vdW-DF2 gives tetragonal AlGeNd (I41md) a ΔE_f of -0.59 eV atom⁻¹.
vdW-DF-cx predicts that orthorhombic GeIr (Pnma) has a V/N of 15.5 Å³/atom. In the lab, GeIr (Pnma) shows a volume of 15.37 Å³/atom (diffraction).
DFT-PBE predicts that CsCl-type AuTm has a ΔE_f of -0.90 eV atom⁻¹.
revPBE gives hexagonal perovskite Ba5O15Ta4 a high-frequency dielectric constant ε_∞ of 4.64.
revTPSS gives tetragonal dicobalt boride (I4/mcm) a magnetization M of 0.73 Bohr magnetons per atom. When Co2B (I4/mcm) is measured, the saturation moment per atom is 0.507 μB (printed per 3d atom).
MACE-MPA-0 (a learned potential that was trained on PBE), at its own relaxed structure and not DFT's predicts that rhombohedral sodium metaborate (R-3c) has a V/N of 11.5 Å³/atom. As measured, it has a volume of 11.08 Å³/atom (diffraction).
DFT-PBEsol predicts that wurtzite cadmium selenide (P63mc) (remark: without LO-TO splitting) has a maximum zone-center phonon frequency (no LO-TO splitting) of 184 cm^-1.
DFT-PBEsol gives corundum-type V2O3 (R-3c) a longitudinal sound speed c_l of 8.85 km/s, a v_T of 4.78 km/s and a Debye temperature of 747 K. Measurements on it find a longitudinal speed of sound of 7.517 km/s (α-Al2O3 type (trigonal), single crystal, 273 K, Hill average, ultrasonic pulse), a transverse speed of sound of 4.058 km/s (α-Al2O3 type (trigonal), single crystal, 273 K, Hill average, ultrasonic pulse) and a Debye temperature of 621.3 K (α-Al2O3 type (trigonal), single crystal, 273 K, from elastic constants, from Hill average moduli, ultrasonic pulse).
r2SCAN0 gives xenotime holmium phosphate (remark: 4f levels left out) a calculated band gap of 9.29 eV.
DFT-r2SCAN predicts that hexagonal Cs2O12TeW3 (P63) has a high-frequency dielectric constant ε_∞ of 4.09.
rVV10 predicts that tetragonal I4STl6 (P4/mnc) has a lattice constant a of 9.254 Å and a unit-cell edge length c of 9.708 Å. When it is measured, a = 9.176, c = 9.588 Å (293 K, diffraction).
RPBE predicts that alpha-cadmium phosphide (P42/nmc) has a lattice constant a of 8.979 Å and a unit-cell edge length c of 12.626 Å. Experimentally, it has a = 8.74, c = 12.28 Å (D5_9).